PBE run on cubic CsPbCl3 (Pm-3m) finished: Hill shear modulus = 9.43 GPa, polycrystalline Young's modulus (Hill) = 24.78 GPa, C11 = 50.13 GPa, C12 = 8.24 GPa, C44 = 5.16 GPa [measured: shear modulus 5.67 GPa (cubic perovskite, 323 K, Hill average of single-crystal constants, pulse ultrasonic elastic constants), C44 5.04 GPa (by ultrasound)]
SevenNet-0 (machine-learned potential) run on rhombohedral Au2AgSn3 (R-3c, rhombohedral) finished: Hill shear modulus = 5.86 GPa, polycrystalline Young's modulus (Hill) = 17.10 GPa, C11 = 72.30 GPa, C12 = 69.37 GPa, C13 = 60.72 GPa, C33 = 92.60 GPa
MACE-MPA-0 (machine-learned potential) run on L21 Ru2FeSn finished: Hill shear modulus = 79.85 GPa, polycrystalline Young's modulus (Hill) = 210.8 GPa, C11 = 273.5 GPa, C12 = 155.9 GPa, C44 = 98.01 GPa, ν_VRH = 0.320
WC run on cubic Mg2Pb (Fm-3m, cubic) finished: Hill shear modulus = 23.91 GPa, polycrystalline Young's modulus (Hill) = 59.74 GPa, C11 = 67.49 GPa, C12 = 25.86 GPa, C44 = 26.22 GPa, ν_VRH = 0.249 [measured: shear modulus 28.4 GPa (Voigt average from measured stiffnesses), Young's modulus 68.2 GPa, C11 71.7 GPa, C12 22.1 GPa, C44 30.9 GPa, Poisson's ratio 0.21]
r2SCAN run on tetragonal Al5P4As (I-4, tetragonal) finished: Hill shear modulus = 50.25 GPa, polycrystalline Young's modulus (Hill) = 126.5 GPa, C11 = 144.2 GPa, C12 = 53.60 GPa, C13 = 64.70 GPa
PBE+D3 run on tetragonal In2AsSb (P-4m2, tetragonal) (remark: doubtful) finished: Hill shear modulus = 19.75 GPa, polycrystalline Young's modulus (Hill) = 51.77 GPa, C11 = 75.57 GPa, C12 = 24.75 GPa, C13 = 36.39 GPa, C33 = 62.95 GPa
PET-OMAD-S (machine-learned potential) run on NaCl-type GaN finished: Hill shear modulus = 154.5 GPa, polycrystalline Young's modulus (Hill) = 383.4 GPa, C11 = 366.1 GPa, C12 = 186.8 GPa, C44 = 222.4 GPa, ν_VRH = 0.241 [measured: GaN (P63mc): Young's modulus 294 GPa, Poisson's ratio 0.18 (single crystal, 298 K); GaN (wurtzite, P63mc): shear modulus 121 GPa (single crystal, indentation)]
SevenNet-l3i5+D3(BJ) (machine-learned potential) run on cubic MgTiO3 (Pm-3m, cubic) finished: Hill shear modulus = 85.60 GPa, polycrystalline Young's modulus (Hill) = 223.1 GPa, C11 = 355.6 GPa, C12 = 105.2 GPa, C44 = 66.08 GPa, ν_VRH = 0.303
PET-MAD-S 1.6 (machine-learned potential) run on tetragonal CsLiTeO4 (I-4, tetragonal) finished: Hill shear modulus = 11.80 GPa, polycrystalline Young's modulus (Hill) = 31.04 GPa, C11 = 54.14 GPa, C12 = 20.24 GPa, C13 = 16.85 GPa, C33 = 39.12 GPa
PET-OMat-S (machine-learned potential) run on tetragonal Na2Al2SiGe (P4mm, tetragonal) finished: Hill shear modulus = 22.25 GPa, polycrystalline Young's modulus (Hill) = 55.90 GPa, C11 = 76.62 GPa, C12 = 27.38 GPa, C13 = 18.38 GPa, C33 = 64.90 GPa
MACE-MPA-0+D3(BJ) (machine-learned potential) run on Sb4S3Te3 (R3m) finished: Hill shear modulus = 18.90 GPa, polycrystalline Young's modulus (Hill) = 48.30 GPa, C11 = 73.41 GPa, C12 = 24.13 GPa, C13 = 25.76 GPa, C33 = 40.94 GPa
PET-OMat-S (machine-learned potential) run on monoclinic Co3Ni3Sn4S4 (Cm, monoclinic) finished: Hill shear modulus = 43.35 GPa, polycrystalline Young's modulus (Hill) = 111.1 GPa